DFT results

formula  space group  system  method  average volume per atom [Å^3/atom]  measured
Ti₅Mo₃C₂N₂  C2  -  PET-MAD-S 1.6 (machine-learned potential)  12.6  -
Ni₇AlGe₂  I4/mmm  (001) in-plane biaxial strain of +0.75%  DFT (PBEsol)  12.2  -
CCrMo  P3m1  -  DFT (PBEsol)  11.0  -
MgBe3Se4  P-43m  -3% biaxial strain in the (001) plane  GFN1-xTB (tight binding)  18.0  -
Ga₄Al₃P₂As₅  Imm2  at 2 gigapascals  PET-MAD-S 1.6 (machine-learned potential)  21.5  -
Cd4Ag5  I4/mmm  -  DFT (PBEsol)  18.1  -
Cs₄Au₂PAs  Amm2  -  HSE06 hybrid DFT  36.7  -
Nb₃HfSi₂Sn₂  P-6m2  -  DFT (PBEsol)  19.2  -
C₄H₉Cl₂F₃O₃PSSb  P2₁/c  -  rVV10  13.3  volume 13.84 Å³/atom (193 K, diffraction)
Ta₁₁Mo  Cmmm  -  N12  17.5  -
coesite (silica)  -  (010) in-plane biaxial strain of +0.8%  r2SCAN meta-GGA  11.6  unstrained SiO2 (C2/c): volume 11.45 Å³/atom (diffraction)
Mg₂YWO₆  R3  -  SevenNet-0 (machine-learned potential)  11.9  -